Within DFT (PBEsol), V3Cu4 [Cmme] is found to have an incompressibility of 178 GPa.

Within r²SCAN+U, 2H-BaNiO3 [P63/mmc] is found to have an incompressibility of 99 GPa.

Within r2SCAN meta-GGA, Sm3IrIn5 [P-62m] is found to have an incompressibility of 75 GPa.

MnCoNiGe [P2_1/m] was studied in r2SCAN meta-GGA, where its incompressibility equals 155 GPa.

BaCuH [P6_3/mmc] was studied in r2SCAN meta-GGA, where its incompressibility equals 35 GPa.

ordered RuGe0.5Si0.5 [Fm-3m] was studied in r2SCAN meta-GGA, where its incompressibility equals 256 GPa.

Within r2SCAN meta-GGA, CuMg(SO4)F [P-1] is found to have an incompressibility of 65 GPa.

CaZn3Al2 [P6/mmm] was studied in r2SCAN meta-GGA, where its incompressibility equals 70 GPa.

Within r2SCAN meta-GGA, Fe8Co16BeSn7 [Fm-3m] is found to have an incompressibility of 185 GPa.

Within r²SCAN+rVV10, Cs2(N3)I [I4/mmm] is found to have an incompressibility of 18 GPa.

Within r²SCAN+rVV10, Ba3AlAs3 [Cmce] is found to have an incompressibility of 42 GPa.

Experiment gives BeAl2O4 (olivine, Pnma) a bulk modulus of 242 GPa (single crystal, 300 K, isothermal, K' fixed at 4, natural sample, high-pressure X-ray diffraction). BeAl2O4 [Fd-3m] was studied in r2SCAN meta-GGA, where its incompressibility equals 226 GPa.

As measured, Ca2C3 (monoclinic C2/m) has a bulk modulus of 84 GPa (synchrotron powder XRD on decompression). Within r2SCAN meta-GGA, Ca2C3 [I-43d] is found to have an incompressibility of 72 GPa.

Cu2SiTe2Se [Cmc2_1] was studied in r²SCAN+rVV10, where its incompressibility equals 65 GPa.

CdSiN2 [Pna2_1] was studied in r²SCAN+rVV10, where its incompressibility equals 194 GPa.

Sc4SeS4 [I4/m] was studied in r2SCAN meta-GGA, where its incompressibility equals 83 GPa.